{"formula": "BiMn₂SrO₆", "sg": "I4mm", "case": "uniaxial strain ε = -2.4% along [100]", "xc": "r²SCAN", "volume [Å³/atom]": 11.5}
{"formula": "ordered Hf₀.₅Zr₀.₅SiO₄", "sg": "I4̄m2", "case": "-1.5% isotropic strain within the (001) plane", "xc": "GGA-PBEsol", "volume [Å³/atom]": 10.6}
{"formula": "ordered Sn₀.₃Ge₀.₆Si₀.₁", "sg": "R3m", "case": "-0.5% isotropic strain within the (0001) plane", "xc": "MACE-MPA-0 (machine-learned potential)", "volume [Å³/atom]": 26.2}
{"formula": "CsNaTe", "sg": "P4/nmm", "xc": "PET-OMAD-S (machine-learned potential)", "volume [Å³/atom]": 41.6}
{"formula": "NaMo6Se8", "sg": "R-3", "xc": "GGA-PBEsol", "volume [Å³/atom]": 20.2, "observed": "volume = 20.66 Å³/atom (300 K, diffraction)"}
{"formula": "In3GaAs4", "sg": "Amm2", "case": "at 4 GPa", "xc": "MACE-MPA-0 (machine-learned potential)", "volume [Å³/atom]": 26.5}
{"formula": "La2PtO4", "sg": "I4/mmm", "case": "at 2 GPa", "xc": "LAK", "volume [Å³/atom]": 15.3}
{"formula": "Zr₂PbBaO₆", "sg": "Amm2", "case": "external pressure of 12 GPa", "xc": "PET-OMAD-S (machine-learned potential)", "volume [Å³/atom]": 13.5}
{"formula": "FeNaO₂", "sg": "C2/m", "case": "-1.5% isotropic strain within the (001) plane", "xc": "PET-OMat-S (machine-learned potential)", "volume [Å³/atom]": 10.7, "observed": "unstrained FeNaO2 (Pna21): volume = 13.60 Å³/atom (diffraction)"}
{"formula": "D03 GaFe₃", "sg": "Fm3̄m", "xc": "GGA-PBEsol", "volume [Å³/atom]": 11.4, "observed": "GaFe3 (Pm-3m): volume = 12.45 Å³/atom (diffraction)"}
{"formula": "Ta2Nb2V2C5N", "sg": "Pm", "case": "+2% biaxial strain in the (001) plane", "xc": "GGA-PBEsol", "volume [Å³/atom]": 11.0}
{"formula": "ordered In₀.₅Ga₀.₅Se₀.₇₅Te₀.₂₅", "sg": "P3m1", "case": "+1.5% isotropic strain within the (0001) plane", "xc": "LDA", "volume [Å³/atom]": 27.9}